Computed values

crystal	space group	method	atomic volume [Å³/atom]	lab value
rutile SnO2	P42/mnm	r²SCAN+D4	12.0	volume = 11.91 Å³/atom (diffraction)
normal spinel Al₂MgO₄	-	r²SCAN, at 300 K with vibrations	9.5	volume = 9.45 Å³/atom (diffraction)
GaPd	#198	DFT (PBEsol)	14.5	volume = 14.68 Å³/atom (295 K, diffraction)
Ga₃Sc₅	#193	PET-MAD (a learned potential that was trained on r²SCAN), at its own relaxed structure and not DFT's	21.2	-
C15 YFe2	Fd-3m	HSEsol	17.0	-
andradite (Ca₃Fe₂O₁₂Si₃)	-	revPBE+D3	11.1	volume = 10.94 Å³/atom (100 K, diffraction)
Mn15Si26	I-42d	RPBE	12.2	volume = 12.18 Å³/atom (diffraction)
Al₂Be₃O₁₈Si₆	#192	DFT (PBE)	12.0	volume = 11.63 Å³/atom (diffraction)